monoclinic KAg3TeSe [No. 12] by r2SCAN+rVV10 → average volume per atom 25.5 Å^3/atom
orthorhombic barium digermanate [No. 64], temperature: 300 by HSE06 hybrid DFT → largest principal value of the lattice thermal conductivity tensor at room temperature (HSE06, phonon BTE) 5.67 W m⁻¹ K⁻¹, directionally averaged lattice thermal conductivity κL of the isotopically pure crystal at room temperature from the HSE06 phonon BTE 4.12 W m⁻¹ K⁻¹, relative contribution of four-phonon processes to the scattering of heat-carrying modes at room temperature, from the Boltzmann transport equation with HSE06 6.7 %, mean free path above which phonons carry half of the heat at room temperature (Boltzmann transport, HSE06) 29.6 nm, lattice thermal conductivity along the a axis at room temperature from the Boltzmann transport equation with HSE06 5.67 W m⁻¹ K⁻¹, κL along b at room temperature (BTE, HSE06) 4.56 W m⁻¹ K⁻¹
tetragonal In2GeTe [No. 122], gap: own, wavelength: 589, thickness: 500 by r2SCAN with independent particles and r2SCANh's gap, where absorption reaches 1 per μm → E(α = 1 μm⁻¹) 0.68 eV
cubic lanthanum oxide [No. 206] by HSE06 hybrid DFT → lattice thermal conductivity along the a axis at room temperature from the Boltzmann transport equation with HSE06 6.37 W m⁻¹ K⁻¹, κL along b at room temperature (BTE, HSE06) 6.37 W m⁻¹ K⁻¹, lattice thermal conductivity along the c axis at room temperature (BTE, HSE06) 6.37 W m⁻¹ K⁻¹, mean free path above which phonons carry half of the heat at room temperature (Boltzmann transport, HSE06) 98.1 nm, directionally averaged lattice thermal conductivity κL of the isotopically pure crystal at room temperature from the HSE06 phonon BTE 6.38 W m⁻¹ K⁻¹, relative contribution of four-phonon processes to the scattering of heat-carrying modes at room temperature, from the Boltzmann transport equation with HSE06 2.7 %
monoclinic CsAu2Sn2(1 0 0) surface [No. 12] by r2SCAN meta-GGA → work function φ 1.68 eV
cubic NaSn3 [No. 221] by r2SCAN meta-GGA → density 6.02 g cm⁻³, signed distance to the hull of all other phases (positive above) 105 meV per atom, atomisation energy per atom 2.76 eV per atom, total DOS at the Fermi energy 0.52 per eV per atom
MnAl2Si [P63/mmc], (0001) surface by r2SCAN meta-GGA → work function φ 3.70 eV
orthorhombic copper antimony ditelluride [No. 62], wavelength: 940, thickness: 800, diameter: 10, bias: 2.8, gap: HSE06, bands: hse06 by a photodiode's simulation (drift-diffusion, with HSE06's gap and carriers and r2SCAN+rVV10's spectrum) → PD bandwidth 16.22 GHz, quantum efficiency η at λ = 940 nm 100 %, bandwidth-efficiency product (BEP) 16.22 GHz, saturation photocurrent per unit area 6141.6 A/cm²
rhombohedral PbSb2Te4 [No. 166], temperature: 600, carriers: holes, doping: 19 by phonons at Γ and the response to a field (r2SCAN+rVV10) → total (electronic + ionic) dielectric constant passed to AMSET 156.2, effective polar-mode energy Epo 17 meV
hexagonal Hf3ZrN4 [No. 187] by r2SCAN meta-GGA → net spin moment 0.00 μB/atom
rhombohedral magnesium zirconate [No. 148], temperature: 300 by Boltzmann equation in PBEsol → average phonon thermal conductivity at room temperature from Boltzmann transport with the PBEsol functional 8.40 W m⁻¹ K⁻¹, phonon thermal conductivity κph in the direction where it is lowest, from the Boltzmann equation with the PBEsol functional at room temperature 8.27 W m⁻¹ K⁻¹, lattice thermal conductivity anisotropy κ_max/κ_min at room temperature (PBEsol, BTE) 1.05, phonon ⟨Γ/ω⟩ at room temperature (PBEsol, BTE) 2.00 %, relative contribution of phonon coherences to the lattice thermal conductivity at room temperature (BTE, PBEsol) 4.85 %
Nb5Ir [Cmmm], (011) surface by r2SCAN meta-GGA → surface formation energy 2.70 J/m^2
CdZnSe2 [Pna21] by r2SCAN+rVV10 → density 5.52 g cm⁻³, signed distance to the hull of all other phases (positive above) 5 meV per atom, atomisation energy per atom 2.88 eV per atom
trigonal Li2ThN2 [No. 164] by r2SCAN meta-GGA → density 7.00 g cm⁻³, signed distance to the hull of all other phases (positive above) -114 meV per atom, atomisation energy per atom 4.95 eV per atom; vs expt.: Li2ThN2 (P-3): density 6.98 g/cm³ (X-ray density)
tetragonal Ni3RhAl4 [No. 123] by r2SCAN meta-GGA → RMS Fermi velocity vF,rms 6.58 10⁵ m/s, ħω_p,a 5.85 eV, plasma frequency along the b axis 5.85 eV, plasma frequency for light polarized along c 4.75 eV
trigonal SrCd2P2 [No. 164] by HSE06 hybrid DFT → calculated minimum vertical gap between the valence and conduction bands 1.48 eV, calculated band gap including spin-orbit coupling 1.46 eV, density 5.18 g cm⁻³, signed distance to the hull of all other phases (positive above) -93 meV per atom; vs expt.: band gap 1.29 eV (a direct gap, at 298 K, by photoluminescence, on a powder)
cubic Ca6ZrO8 [No. 225], temperature: 300, grain: 20, mass of: O, mass: 79.0 by Boltzmann equation in r2SCAN, with O's mass set to 79 → direction-averaged κL (20 nm grains, 300 K, r²SCAN phonon BTE, one element's mass changed) 2.48 W m⁻¹ K⁻¹
tetragonal Sr5Mn5O13 [No. 83] by r2SCAN meta-GGA → calculated energy band gap 0.74 eV
hexagonal In3Sn10Bi3 [No. 189] by r2SCAN+rVV10 → average volume per atom 28.8 Å^3/atom
monoclinic AuI2 [No. 12] by the bands' velocities (r2SCAN, with PBEsol's spin-orbit correction) → r2SCAN plasma frequency 3.19 eV
Cs2ReCl6 [Fm-3m] by r2SCAN+rVV10 → average volume per atom 29.2 Å^3/atom; vs expt.: volume 29.96 Å³/atom (diffraction)
trigonal Rb2Tl4O7 [No. 162] by r2SCAN+rVV10 → bulk modulus B0 79 GPa
hexagonal LuBeGe [No. 187] by isotropic Eliashberg theory in r2SCAN → Tc obtained from the isotropic Eliashberg equations with the r²SCAN functional 0.1 K
cubic barium indium niobate(3 1 1) surface [No. 225] by r2SCAN meta-GGA → surface formation energy 1.25 J/m^2